Calculated properties

## ZnPd (Pmmn)
r²SCAN results
cell volume per atom: 14.3 Å³/atom
lab value: ZnPd (P4/mmm): volume = 14.06 Å³/atom (diffraction)

## In2Zr5Ge (I4/mmm), using the Zr5In2Sn cell parameters
GGA-PBEsol results
density of states within about 0.2 eV of the Fermi energy: 0.888 states/eV per atom

## LiSbO2 (P21/m)
HSE06+BSE results
BSE refractive index at 589 nm: 2.253

## Cr3C2 (trichromium dicarbide) (Cmcm)
PET-MAD-S 1.6 (machine-learned potential) results
cell volume per atom: 8.8 Å³/atom
lab value: Cr3C2 (Pnma): volume = 9.02 Å³/atom (diffraction)

## Sn2Cd3Se2Te3 (C2/m)
GGA-PBEsol results
density of states within about 0.2 eV of the Fermi energy: 0.171 states/eV per atom

## ordered HgBeSe0.5Te1.5 (P3m1), biaxially strained by +1.6% in the (10-10) plane
GGA-PBEsol results
cell volume per atom: 27.2 Å³/atom

## BaPbBr (R-3m)
vdW-DF-cx results
remark: without LO-TO splitting
highest phonon wavenumber at q = 0 (without LO–TO splitting): 125 cm⁻¹

## Hf6Co4Cu5Au (Amm2), at 8 GPa
HSE06 results
computed bandgap: 0.00 eV

## Ag3Ru4 (R-3m), -2% biaxial strain in the (0001) plane
TM results
density of states within about 0.2 eV of the Fermi energy: 0.983 states/eV per atom

## ordered MnSi0.5Ge0.5 (P21)
SevenNet-0 (machine-learned potential) results
cell volume per atom: 12.4 Å³/atom

## AlCu5Co2 (R-3m), +1.5% strain along [0001], no Poisson relaxation
MACE-MPA-0 (machine-learned potential) results
strain energy: 1.945 meV/atom
uniaxial stress (+ tensile, − compressive): 3.364 GPa

## Al5PtCoTa (Pmm2)
HSE06 results
remark: without LO-TO splitting
highest phonon wavenumber at q = 0 (without LO–TO splitting): 413 cm⁻¹